DFT (r2SCAN) predicts that BeTiO3 in C2/m has a mass per unit volume of 3.84 g/cm³, an energy above the lowest-energy combination of other phases of 76 meV atom⁻¹ and a cohesive energy (E<sub>coh</sub>) of 6.51 eV/atom.
DFT (r2SCAN) gives LaY<sub>2</sub>Si in P-3m1 an average volume per atom of 33.0 Å3/atom.
r2SCAN, of the electrons alone gives AgTaO<sub>3</sub> in R-3c a refractive index of 2.433 and a birefringence δ of 0.007.
DFT (r2SCAN) gives LuTiNbO<sub>6</sub> in P3 a r2SCAN electronic dielectric constant of 4.80.
r2SCAN+rVV10 predicts that Mg<sub>9</sub>Se<sub>8</sub>I<sub>2</sub> in P-4m2 has a calculated direct gap E<sub>g</sub>^dir of 3.02 eV.
r2SCAN, of the electrons alone, at long wavelengths predicts that LaICl2 in P21/m has a birefringence δ of 0.133 and a refractive index of 2.074.
DFT (r2SCAN) gives HgZnSiTe<sub>4</sub> in I-4 a high-frequency relative permittivity of 9.99.
DFT (r2SCAN) gives Sr<sub>2</sub>Cu<sub>2</sub>Ga in C2/c a mass per unit volume of 5.12 g/cm³, an energy above the lowest-energy combination of other phases of 53 meV atom⁻¹, a cohesive energy (E<sub>coh</sub>) of 3.03 eV/atom and a DOS at the Fermi level of 0.56 per eV per atom.
r2SCAN, of the electrons alone, at long wavelengths predicts that Na<sub>2</sub>PtS<sub>2</sub> in Immm has a birefringence δ of 0.928 and a refractive index of 2.419.
DFT (r2SCAN) gives Lu<sub>3</sub>ScBi<sub>4</sub> in Pm-3m an E<sub>form</sub> of -0.89 eV/atom.
DFT (r2SCAN) predicts that Tc<sub>2</sub>RuC in P6<sub>3</sub>/mmc has an average volume per atom of 11.9 Å3/atom.
DFT (PBE) predicts that KMg<sub>2</sub>In<sub>4</sub> in Cmmm has an average volume per atom of 28.5 Å3/atom.
hybrid DFT (HSE06) gives Na<sub>2</sub>TiO<sub>2</sub>S in C2/c an E<sub>form</sub> of -2.19 eV/atom.
DFT (r2SCAN) predicts that KLi<sub>2</sub>In<sub>2</sub>As<sub>3</sub> in P-4m2 has a total magnetic moment per atom of 0.00 μB per atom.
a fit to the RPA's screening (on r2SCAN's bands) gives KSnH3 in Cm an inverse screening length of 1.10 Å⁻¹.
r2SCAN with the coupling to phonons gives Ti2CuN in P63/mmc a r2SCAN Sommerfeld coefficient of 5.06 mJ/(mol K²).
Experiment gives BaYCuTe3 (Cmcm) a volume of 30.44 Å³/atom (diffraction). r2SCAN+rVV10 gives BaYCuTe<sub>3</sub> in Cmcm an average volume per atom of 30.9 Å3/atom.
optB86b-vdW gives InTeBr in P2<sub>1</sub>/c an E<sub>form</sub> of -0.53 eV/atom.
DFT (r2SCAN) gives AcBiF<sub>6</sub> in Pm-3 (remark: without LO-TO splitting) a highest phonon wavenumber at q = 0 (without LO–TO splitting) of 526 cm^-1.
r2SCAN+rVV10 gives Li2MgSnTe4 in I-4 a calculated Kane energy parameter of the lowest vertical band-to-band transition of 1.70 eV and a calculated absorption onset offset E<sub>onset</sub> − E<sub>g</sub> of 0.31 eV.
r2SCAN+D4 predicts that TiOBr<sub>2</sub> in Imm2 has a calculated band gap E<sub>g</sub> of 1.70 eV.
r2SCAN+rVV10 predicts that AlSiS<sub>3</sub> in P-31m has a mass per unit volume of 2.56 g/cm³, an energy above the lowest-energy combination of other phases of 47 meV atom⁻¹ and a cohesive energy (E<sub>coh</sub>) of 4.48 eV/atom.
anisotropic Eliashberg theory in r2SCAN predicts that Li<sub>3</sub>Tl in Fm-3m has a r2SCAN superconducting critical temperature from the anisotropic Eliashberg equations of 1.6 K.
DFT (PBEsol) predicts that Ca<sub>2</sub>GaSi<sub>3</sub> in R3m has a phonon contribution to the resistivity at T = 300 K along the best-conducting axis of 53.90 uOhm cm, an electrical resistivity anisotropy ratio (max/min) of 1.04, a phonon-limited electrical resistivity at 77 K from the Ziman formula of 8.43 uOhm cm, a phonon-limited TCR at 300 K of 0.37 % per K, a Drude scattering time τ at 300 K of 13.4 fs and a plasma frequency (PBEsol) of 2.58 eV.